Computed values

We ran PET-OMAD-S (machine-learned potential) on Ta2Ag in Fmmm and found that its average volume per atom is 17.2 Å³ per atom. When AsS2 in P42nm is calculated with rev-vdW-DF2, the N(E) within ~0.4 eV of E_F is 0.234 states/eV per atom. We ran LDA on AgIrPt4Al8 in P2/m and found that its N(E) within ~0.4 eV of E_F is 0.266 states/eV per atom. We ran mBEEF on VMo3Se6Te2 in P3m1 (remark: doubtful: it includes the strain energy of another functional's geometry) and found that its formation energy is -0.53 eV per atom. When Nb2MnFeIr2Al2 in P-4m2 ((001) biaxial strain, ε_∥ = +1.5%, ε_⊥ = 0) is calculated with r2SCAN, the N(E) within ~0.2 eV of E_F is 0.742 states/eV per atom, the spin polarization ratio near the Fermi energy is 13.52 %, the largest local spin magnetic moment μ_spin is 3.531 μ_B, the ΔE vs. the undeformed cell is 1.807 meV atom⁻¹ and the mean in-plane stress (negative in compression) is -1.654 GPa. When Ag5Cu3 in Amm2 (+0.8% axial strain in the [010] direction) is calculated with PET-OMAD-S (machine-learned potential), the average volume per atom is 14.7 Å³ per atom. We ran r2SCAN on Pd6Te in R-3m and found that its reflectance (589 nm) is 61.20 %, its n at 589 nm is 2.287, its imaginary refractive index (589 nm) is 3.574, its n at 193 nm is 1.621 and its imaginary refractive index (193 nm) is 1.649. When Pb3CdSSe3 in P4mm (biaxially strained by -0.5% in the (001) plane) is calculated with WC, the ΔE vs. the undeformed cell is 0.642 meV atom⁻¹ and the mean in-plane stress (negative in compression) is -0.757 GPa. When Ta5AgIn4 in P4/mmm (at 4 GPa) is calculated with LAK, the computed electronic band gap is 0.00 eV. When BaW2O6 in P-31m is calculated with vdW-DF2, the average volume per atom is 16.5 Å³ per atom. When BiInOS2 in P4/nmm is calculated with MACE-MPA-0+D3(BJ) (machine-learned potential) (remark: without LO-TO splitting), the ω_max(Γ) is 497 cm⁻¹. When Zn3SeTe2 in Cc is calculated with r2SCAN, the electron effective mass m* is 0.11 m0. We ran r2SCAN on Mo2RhNi5 in Amm2 and found that its theoretical density is 10.14 g/cm³, its nearest-neighbor distance averaged over all atoms is 2.513 Å, its length of lattice vector a is 4.262 Å, its lattice parameter b is 5.125 Å, its lattice parameter c is 8.824 Å and its average of the 12 shortest interatomic distances from the Ni site is 2.571 Å. We ran HSE06 on ordered KSbS0.5Se1.5 in P1 (under 8 GPa pressure) and found that its computed E_g (direct) is 1.293 eV and its harmonic average of the effective mass of holes over crystal directions is 0.463 m0. When YPb2 in I41/amd is calculated with PBEsol, the average volume per atom is 30.2 Å³ per atom. When YPb2 (Cmcm) is measured, the volume is 27.77 Å³/atom (diffraction). When MgBeSnPbP4 in Aem2 is calculated with r2SCAN, the electron effective mass m* is 0.22 m0.